Compound  Space group  System  Method  Remark  Cell volume per atom [Å3/atom]  experiment
CoPt$_{8}$  I4/mmm, no. 139  -  HISS  doubtful  14.9  -
Mg2Zn4S5Te  P3  -  r2SCAN+SOC  -  22.0  -
Cu$_{2}$HgCl$_{2}$Br$_{2}$  C2, no. 5  -  PBEsol  -  25.2  -
Na$_{2}$PbSnCl$_{6}$  R3, no. 146  -2% axial strain in the [0001] direction  r2SCAN  -  28.4  -
In$_{2}$Ga$_{2}$BNP$_{4}$  Cm, no. 8  -  PET-OMAD-S (machine-learned potential)  -  17.9  -
MgSm2Y  #99  -  HSE06  -  37.8  -
orthorhombic tridymite (silicon dioxide)  C222$_{1}$, no. 20  under 3 GPa pressure  MACE-MPA-0 (machine-learned potential)  -  14.0  SiO2 (C2221) at ambient pressure: volume = 15.08 Å³/atom (diffraction)
Sr$_{2}$Ag$_{3}$In  Cm, no. 8  -  r2SCAN  -  26.7  -
ordered Ge$_{0.375}$Si$_{0.625}$  R3m, no. 160  +1.6% axial strain in the [0001] direction  optPBE-vdW  -  22.0  -
BaLaTe$_{2}$  C2/m, no. 12  -  PBEsol  -  36.4  -
SrEuIr$_{4}$Ge$_{4}$  Cmmm, no. 65  -  MACE-MPA-0 (machine-learned potential)  -  19.3  -
BeCuAgSnTe$_{4}$  I-4, no. 82  -  PET-OMat-S (machine-learned potential)  -  29.2  -
CaLaPdGa  F-43m, no. 216  -  LDA  -  22.7  -
B$_{2}$Al$_{2}$N$_{3}$As  Pmm2, no. 25  -  HSE06  -  9.8  -
zinc-blende cadmium telluride  -  -  vdW-DF2  -  39.4  volume = 34.01 Å³/atom (diffraction)
Li2Sc2STe3  C2  -  PBEsol  -  29.7  -
wurtzite aluminum arsenide  P6$_{3}$mc, no. 186  -  r2SCAN  -  22.9  AlAs (F-43m): volume = 22.67 Å³/atom (diffraction)
Hf5Pd  P4/mmm  -  HSE06  -  21.3  -
NbMo$_{7}$  Cmmm, no. 65  -  PBEsol  -  15.6  -
BaAg$_{3}$Si  R3m, no. 160  -  r2SCAN  -  23.9  -
HfRuCoSi  F-43m  -  HSE06  -  14.1  -
Sr2PtZn  Amm2  -  r2SCAN+SOC  -  28.5  -
Mg3Au2In  P4/mmm  -  PBEsol  -  18.9  -
BaCa3P4As4  Cm  -  MACE-MPA-0 (machine-learned potential)  -  23.7  -
GaAl$_{3}$As$_{3}$P  Pmm2, no. 25  -  PET-MAD-S 1.6 (machine-learned potential)  -  22.3  -
RbK2CuSe2  #139  -  SCAN+rVV10  -  37.1  -
WAlS$_{3}$O  P-1, no. 2  -  AM05  -  17.3  -
VNi  Pm-3m  -  r2SCAN  doubtful  12.4  -
Ta$_{2}$Pb  I4/mmm, no. 139  (110) biaxial strain, ε = -1.2%  r2SCAN  -  19.4  -
Ca3AsIBr2  #123  -  B1WC  -  30.4  -
ordered HgS$_{0.25}$Se$_{0.75}$  P-43m, no. 215  -  MS0  -  28.4  -
TiVC$_{2}$  P4/mmm, no. 123  -  PBEsol  -  9.3  -